DFT results

| Crystal | Symmetry | Case | Functional | Remark | Computed band-gap energy [eV] | experimental value |
|---|---|---|---|---|---|---|
| Mo2S3 | P2_1/m, #11 | - | HSEsol | - | 0.00 | - |
| Nb2K4S11 | Pca2_1, #29 | r2SCAN+rVV10 optimized structure | DFT-HSE06 | - | 2.29 | - |
| SrSn2Se4 | Fdd2 | - | revPBE+D3 | it relaxed far from the starting structure | 1.23 | - |
| MgFe2O4 | Imma | on the r2SCAN+U structure | B3LYP | - | 2.62 | - |
| C40 CrSi2 | P6_222, #180 | - | r²SCANh | - | 1.23 | band gap = 0.35 eV (C40, thermal gap, resistivity and Hall effect) |
| orthorhombic PdS2 | Pbca | - | r²SCAN0 | - | 2.21 | band gap = 0.7 eV |
| TaCl4 | C2/m, #12 | - | r²SCAN0 | - | 3.14 | - |
| Cu3Bi6S10I | Pnma, #62 | using the r²SCAN-relaxed structure | HSE06 with spin-orbit coupling | - | 0.98 | - |
| defect chalcopyrite In2CdTe4 | - | r2SCAN+rVV10 optimized structure | G0W0@r²SCAN | - | 1.90 | band gap = 1.15 eV (indirect) |
| rock-salt PbTe | Fm-3m | on the r2SCAN+rVV10 structure | DFT-HSE06 | - | 1.15 | band gap = 0.19 eV (rock salt, 4 K, earlier experiment) |
| antifluorite Li2Se | - | - | DFT-r2SCAN | - | 3.47 | - |
| CaI2 | P-3m1, #164 | r2SCAN+rVV10 optimized structure | QSGW with the vertex | - | 6.08 | band gap = 6.0 eV |
| YNaTe4O10 | P4_2/nbc, #133 | using the r²SCAN-relaxed structure | HSE06 with spin-orbit coupling | - | 4.46 | - |
| InNaO2 | R-3m, #166 | using the r²SCAN-relaxed structure | QSGW | - | 5.62 | band gap = 3.9 eV (rhombohedral delafossite, powder, diffuse reflectance spectroscopy) |
| defect stannite In2HgTe4 | - | r2SCAN+rVV10 optimized structure | QSGW | - | 1.56 | band gap = 0.9 eV (defect stannite, single crystal, 300 K, direct, E perpendicular to c, electroreflectance) |
| tetragonal BaTiO3 | P4mm | on the r2SCAN structure | PBEsol-1/2 | - | 3.38 | band gap = 3.25 eV |